Computed values

HgCd2SeS2 [Cmc21, no. 36] / HSE / theoretical electronic band gap: 1.39 eV
BaGeTeO6 [P312, no. 149] / HSE / theoretical minimum direct band gap: 5.19 eV
Cu2ZnSnTe2Se2 [C2, no. 5], carriers: holes / HSE06 with spin-orbit coupling where it matters, at 300 K / density of states effective mass of holes calculated with the HSE06 hybrid functional: 0.38 mₑ
SrLaScO4 [Cmc21, no. 36] / HSE / cell volume per atom: 14.7 Å^3/atom
PdTe2 [P-3m1] / r²SCAN / elastic shear modulus: 22 GPa / elastic modulus (E): 58 GPa
chalcopyrite AgGaTe2 / G0W0 from r²SCAN / theoretical G0W0 band gap: 1.42 eV; vs experimental value: band gap = 1.32 eV
Hf3BN2 [Immm, no. 71], sulfur in an interstitial position / r²SCAN / S-induced change in net cell magnetic moment (one atom added): 0.00 Bohr magnetons
NaV3O7 [Pnma] / r²SCAN+U / elastic shear modulus: 27 GPa / elastic modulus (E): 68 GPa